DFT results

SOGGA gives Mg$_{Mn}$ in Mn$_{3}$Al$_{9}$Si (#194) (1 in 6) (remark: doubtful: the moment doesn't fit the electron count, so bands are partly filled on this k-mesh) a M$_{tot}$ per cell of 2.708 μ_B and a maximum local spin moment of 0.819 μ_B.
DFT-r2SCAN predicts that As$_{Be}$ in Be$_{2}$Hf (#191) (1 in 24) has a density of electronic states g(E) within roughly 0.4 eV on either side of the Fermi level of 0.457 states/eV per atom.
PET-OMAD-S (machine-learned potential) gives Bi$_{3}$AsTe$_{3}$ (#11) a modulus of rigidity (Hill average) of 14.88 GPa, a Young's modulus E in the Hill approximation of 38.23 GPa, a ν$_{VRH}$ of 0.284, a longitudinal sound speed in the polycrystalline material of 2.489 km/s, a S-wave velocity of the polycrystalline material of 1.366 km/s and a Debye temperature (elastic) of 142.4 K.
DFT-r2SCAN gives P$_{S}$ (3-fold site) in Bi$_{5}$S$_{8}$ (#216) (1 in 16) a lattice parameter a of 11.63 angstrom, a ⟨d⟩ from the doped site to its 3 NNs of 2.706 angstrom and a relative change in volume per atom of -0.254 %.
DFT-PBEsol predicts that a (10-10) film of MgSc3In2 (about 9 Å thick ({211} on the underlying cubic axes), with Al for the outermost In) has a work function of 3.65 eV.
DFT-r2SCAN gives Sr8ZnAg (Cmmm) a S-wave velocity of the polycrystalline material of 1.723 km/s and a Debye temperature (elastic) of 160.4 K.
DFT-r2SCAN gives a substitutional S impurity at the P site (S_P) in BaGaP2O8 (C2/m) (1/8 substitution) an energy of substitution of 1.24 eV.
GW (G₀W₀@HSE06) gives a 2D form of AlAsSiS (#156) (2 layers) a theoretical minimum direct band gap of 3.279 eV.
DFT-HSE06 predicts that Zn$_{Hg}$ (site 1 of 2) in ordered Mg$_{0.2}$Cd$_{0.4}$Hg$_{0.4}$Te (#8) (1 in 6) has a theoretical max. energy gap near E$_{F}$ of 1.241 eV and a theoretical E$_{LUMO}$ − E$_{HOMO}$ of 1.241 eV.
DFT-r2SCAN gives the (100) surface of PbHg4Se5 (Imm2) (6.6 Å film) an E$_{vac}$ − E$_{VBM}$ of 5.33 eV.
TPSS gives Mg$_{Ti}$ in C15 TiCo$_{2}$ (#227) (1 in 8) a density of electronic states g(E) within roughly 0.4 eV on either side of the Fermi level of 1.386 states/eV per atom.
DFT-r2SCAN gives Ge$_{Ga}$ in GaAl$_{5}$ (#164) (1 in 4) a lattice parameter a of 2.855 angstrom, a length of lattice vector c of 13.69 angstrom, a ⟨d⟩ from the doped site to its 12 NNs of 2.842 angstrom and a relative change in volume per atom of 0.293 %.
CAM-B3LYP predicts that Ca3V2O8 (C2/m) has a theoretical E$_{gap}$ of 8.32 eV. Experiment gives Ca3V2O8 (R3c) a band gap of 3.55 eV (powder, UV-vis diffuse reflectance).
AM05 predicts that Rh$_{2}$Pt$_{3}$ (#139) has a density of electronic states g(E) within roughly 0.2 eV on either side of the Fermi level of 1.817 states/eV per atom.
r2SCAN+D3(BJ)+SOC gives the (100) surface of Mg$_{3}$Hf$_{2}$TiN$_{6}$ (#12) (6.6 Å film) an electron affinity (EA) of 2.87 eV.
DFT-HSE06 gives vanadium at the Ge position in Ag$_{2}$In$_{2}$GeSe$_{6}$ (#9) (1 in 4) an energy of substitution of -0.97 eV.
optB88-vdW gives Mo$_{8}$Co$_{5}$Ir$_{3}$ (#42) a density of electronic states g(E) within roughly 0.4 eV on either side of the Fermi level of 0.926 states/eV per atom.
DFT (LDA) gives the (100) surface of Co2NiAl (I-4m2) (3.6 Å film) a work function of 4.79 eV.
DFT-PBEsol gives Co substituting for Ir (next to 6 Ga and 7 Ir) in Ir2Ga (P2/m) (1 in 16) a density of electronic states g(E) within roughly 0.4 eV on either side of the Fermi level of 0.617 states/eV per atom.
DFT-HSE06 gives Pb$_{Bi}$ in ZrPd$_{6}$Bi (#123) (1 in 4) an energy of substitution of -0.42 eV.
DFT-HSE06 gives ZrCu2In (Fm-3m) a theoretical E$_{gap}$ of 0.00 eV.
DFT-r2SCAN gives the (100) surface of Ag$_{2}$Cu (#129) (9.9 Å film) a density of electronic states g(E) within roughly 0.2 eV on either side of the Fermi level of 0.288 states/eV per atom.
MS-B86bl gives Ge$_{Sn}^{×}$ in SnPtGe (#216) (24-atom cell) a density of electronic states g(E) within roughly 0.4 eV on either side of the Fermi level of 0.386 states/eV per atom.
rVV10 gives SnPt3Se8 (P-3m1) a density of electronic states g(E) within roughly 0.4 eV on either side of the Fermi level of 0.253 states/eV per atom.